{"formula": "BeAl2O4", "sg": "Pnma", "xc": "DFT-HSE06", "calculated energy gap [eV]": 8.3, "observed": "band gap = 9.0 eV (approximate value)"}
{"formula": "Th3SbN3", "sg": "P4_2/mnm, #136", "xc": "DFT-HSE06", "calculated energy gap [eV]": 1.1}
{"formula": "Cs8Hf2Zr2Ti11GeO35Te", "sg": "P1, #1", "xc": "G0W0 with spin-orbit coupling", "calculated energy gap [eV]": 5.1}
{"formula": "Ba3PtO4", "sg": "Cmm2", "xc": "DFT-r2SCAN", "calculated energy gap [eV]": 0.8}
{"formula": "AgIn26As26I", "sg": "R3m, #160", "xc": "HSEsol", "calculated energy gap [eV]": 0.2}
{"formula": "TaO(BO3)", "sg": "Imma, #74", "xc": "DFT-HSE06", "calculated energy gap [eV]": 4.3}
{"formula": "Cd31MoTe24Se8", "sg": "Cmm2, #35", "xc": "DFT-HSE06", "calculated energy gap [eV]": 0.6}
{"formula": "β-NaFeO2-type MgSiN2", "xc": "DFT-HSE06", "calculated energy gap [eV]": 5.5, "observed": "band gap = 5.6 eV (wurtzite-type superstructure, orthorhombic, powder, X-ray absorption and emission spectroscopy)"}
{"formula": "Mg2GeO4", "sg": "Pnma, #62", "xc": "DFT-HSE06", "calculated energy gap [eV]": 5.5, "observed": "Mg2GeO4 (spinel, Fd-3m): optical gap = 5.1 eV (film, spectroscopic ellipsometry)"}
{"formula": "Zr4O2N3", "sg": "R-3m, #166", "xc": "DFT-r2SCAN", "calculated energy gap [eV]": 0.0}
{"formula": "cristobalite-like BPO4", "xc": "DFT-HSE06", "calculated energy gap [eV]": 9.5}
{"formula": "NaYSn", "sg": "P-62m, #189", "xc": "DFT-r2SCAN", "calculated energy gap [eV]": 0.0}
{"formula": "Mg3HgB6O13", "sg": "Cmc2_1, #36", "xc": "DFT-HSE06", "calculated energy gap [eV]": 4.8}
{"formula": "Ni12In6TaTe12", "sg": "P21", "xc": "DFT-HSE06", "calculated energy gap [eV]": 0.0}
{"formula": "zircon-type ScVO4", "xc": "GW (G₀W₀@r2SCAN)", "calculated energy gap [eV]": 4.7, "observed": "optical gap = 3.49 eV (77 K, lowest band of the luminescence excitation spectrum)"}
{"formula": "Mn3MoO6", "sg": "R-3, #148", "xc": "r2SCAN+U", "calculated energy gap [eV]": 0.8}
{"formula": "Gd3O(CO3)3(OH)", "sg": "R3", "xc": "DFT-HSE06", "calculated energy gap [eV]": 6.6}
{"formula": "InSn2Te2Br", "sg": "P2_1/m, #11", "xc": "DFT-HSE06", "calculated energy gap [eV]": 0.7}
{"formula": "TiSi5O12", "sg": "C2", "xc": "DFT-r2SCAN", "calculated energy gap [eV]": 5.1}
{"formula": "Sr16Hf15TeO48", "sg": "P1, #1", "xc": "r2SCAN0", "calculated energy gap [eV]": 4.8}
{"formula": "CuMgF6", "sg": "P-1, #2", "xc": "DFT-HSE06", "calculated energy gap [eV]": 1.8}
{"formula": "MgZnPN3", "sg": "Cc", "xc": "DFT-HSE06", "calculated energy gap [eV]": 4.6}
{"formula": "KSbO2", "sg": "C2/c, #15", "xc": "DFT-HSE06", "calculated energy gap [eV]": 2.8}
{"formula": "Ta2O3(OH)4·5H2O", "sg": "C2", "xc": "DFT-HSE06", "calculated energy gap [eV]": 5.5}